With r2SCAN, we obtain for KBa2Zn3F12 [R-3m] an E_f of -3.01 eV atom⁻¹.
Calculations on Ti3Au4Al2 [P-3m1] with r2SCAN yield a magnetic polarization J of 0.15 T and a spin polarisation P(EF) of -16 %.
With r2SCAN, we obtain for Tl2Zr3OF12 [R-3m] a Bader partial charge averaged over Tl sites of 0.93 e, a Bader partial charge averaged over Zr sites of 2.87 e, a Bader partial charge averaged over O sites of -1.27 e and a Bader partial charge averaged over F sites of -0.77 e.
With r2SCAN+rVV10 shifted to the HSE06 gap, we obtain for KNaMg2Sb2 [P4mm] a calculated excess of the optical onset over the energy gap of 0.08 eV, an absorption threshold for vertical transitions at α = 10 μm⁻¹ of 2.82 eV, an absorption coefficient at 589 nm from direct transitions of 2.2 per μm and an ideal PCE at 0.5 μm absorber thickness (direct transitions only) of 25.3 %.
Calculations on Sr2CdCl6 [P2_1/c] with r2SCAN+rVV10 yield an average Bader volume of Sr of 18.5 Å^3, an average Bader volume of Cd of 15.2 Å^3 and an average Bader volume of Cl of 30.0 Å^3.
Calculations on Ba2ZnAl5 [Cmcm] with r2SCAN yield a Ba 5d partial density of states at the Fermi level per eV per Ba atom of 0.65, a Zn 3d partial density of states at the Fermi level per eV per Zn atom of 0.008 and an Al 3p partial density of states at the Fermi level per eV per Al atom of 0.28.
With r2SCAN, we obtain for Gd5As2O10Cl [C2/m] an effective mass of electrons of 2.40 m0.
Calculations on C3H7O2N [P-1] with r2SCAN+rVV10 yield a me* (DOS) of 5.8 m0, an electron effective density of states (Nc) at 300 K of 3.5e+20 cm⁻³, a spacing of the two lowest CBs of 0.08 eV, a hole eff. mass of 13 m0, a hole density-of-states effective mass of 11 m0 and a valence band effective density of states Nv at 300 K of 8.8e+20 cm⁻³.
Calculations on MgNiAgIn [F-43m] with r2SCAN yield a Mg–Ag nearest-neighbor distance of 2.78 Å and a Ni–In nearest-neighbor distance of 2.78 Å.
With r2SCAN, we obtain for anatase-type ZrO2 [I41/amd] a shear modulus G of 39.5 GPa, an E of 111 GPa, a Poisson's ratio ν of 0.40, a density of 4.75 g/cm3, a B of 183 GPa and a universal anisotropy factor AU of 2.8. Measurements on ZrO2 (P21/c) find a bulk modulus of 187 GPa (single crystal, average of single-crystal elastic constants from Brillouin scattering). Measurements on ZrO2 (baddeleyite, P21/c) find a shear modulus of 97 GPa. Measurements on ZrO2 (monoclinic, P21/c) find a density of 5.82 g/cm³. Measurements on ZrO2 (phase not stated) find a Young's modulus of 200 GPa and a Poisson's ratio of 0.3 (commercial gauge block ceramic).
Calculations on Sr2LaPt4Ga3 [P-4m2] with r2SCAN yield a Re(ε) at 633 nm of -3.1 and an absorptive part ε2 of the complex permittivity for 633 nm light of 13.
Calculations on squaric acid (C4H2O4) with r2SCAN+rVV10 yield a calculated Eg of 3.06 eV.
Calculations on CuNiSnO4 [Imma] with r2SCAN+U yield a mean local plus induced spin moment per Cu atom of 1 μB and a mean local plus induced spin moment per Ni atom of 2 μB.
Calculations on La2TiPd3Sn4 [P-4m2] with HSE06 yield a max. abs. magnetic moment per Ti atom (within atomic spheres) of 1.06 μB.
With r2SCAN, we obtain for Y4PdSn8 [Pmm2] an average Bader volume of Y of 17.4 Å^3, an average Bader volume of Pd of 23.1 Å^3 and an average Bader volume of Sn of 30.0 Å^3.
Calculations on K3BiTa2O9 [P-3m1] with r2SCAN + spin-orbit coupling yield a magnitude of the valence-band spin splitting of 0.00 meV, a coefficient α of the SOC-induced valence-band spin splitting of 0.00 eV Å, a SOC-induced conduction-band spin splitting of 0.00 meV and a conduction band spin splitting parameter αc of 0.00 eV Å.